First-principles data

Compound, Theory, Volume per atom [Å^3/atom], measured
γ-TaON, r2SCAN, 13.5, volume = 13.51 Å³/atom (diffraction)